Within PET-MAD-S 1.6 (machine-learned potential), Ir7 Ta1 in Fm-3m, #225 is found to have a volume of 15 Å³ per atom. Within DFT (PBEsol), RbBi2NbSe6 in C2/m is found to have a volume of 30 Å³ per atom. ordered In0.5Ga0.5As0.5Sb0.5 in P4/mmm, #123 (at 1 gigapascals) was studied in CHGNet 0.3.0 (machine-learned potential), where its volume equals 24 Å³ per atom. Within rVV10, C20H14N2O8 in P-1, #2 (at 2 gigapascals) is found to have a volume of 9 Å³ per atom. Experimentally, C20H14N2O8 (P-1) at ambient pressure has a volume of 9.84 Å³/atom (296 K, diffraction). CuGeF6 in P3 was studied in DFT (r2SCAN), where its volume equals 12 Å³ per atom. Within GFN1-xTB (tight binding), Ti4C3O in Cmmm is found to have a volume of 10 Å³ per atom. Au1 Ba2 O6 Y1 in P4/mmm, #123 (P4/mmm ordering, 33% unlike pairs) was studied in PET-OMAD-S (machine-learned potential), where its volume equals 15 Å³ per atom. C4H9N5 in C2/c, #15 (-1% isotropic strain within the (001) plane) was studied in rVV10, where its volume equals 8 Å³ per atom. When unstrained C4H9N5 (C2/c) is measured, the volume is 8.69 Å³/atom (150 K, diffraction). W2N3 in P63/mmc was studied in rVV10, where its volume equals 12 Å³ per atom. F1 H1 La2 S2 in P-6m2, #187 was studied in PET-MAD-S 1.6+D3(BJ) (machine-learned potential), where its volume equals 19 Å³ per atom. Within DFT (r2SCAN), ordered Cd0.4Hg0.6S0.4Se0.6 in Cm, #8 is found to have a volume of 28 Å³ per atom. ordered Hg0.8Zn0.2Se0.8Te0.2 in Imm2, #44 (+1% isotropic strain within the (001) plane) was studied in DFT (r2SCAN), where its volume equals 30 Å³ per atom. TaNbRh6 in P4/mmm (-4.5% biaxial strain in the (001) plane) was studied in DFT (r2SCAN), where its volume equals 14 Å³ per atom. Co2 Fe1 N1 Pd1 in P4/mmm, #123 was studied in DFT (PBEsol), where its volume equals 11 Å³ per atom. Within DFT (PBEsol), Cu1 Pd1 Sr4 Zn2 in P-6, #174 is found to have a volume of 32 Å³ per atom. TaWS3Se in R3m was studied in rev-vdW-DF2, where its volume equals 19 Å³ per atom.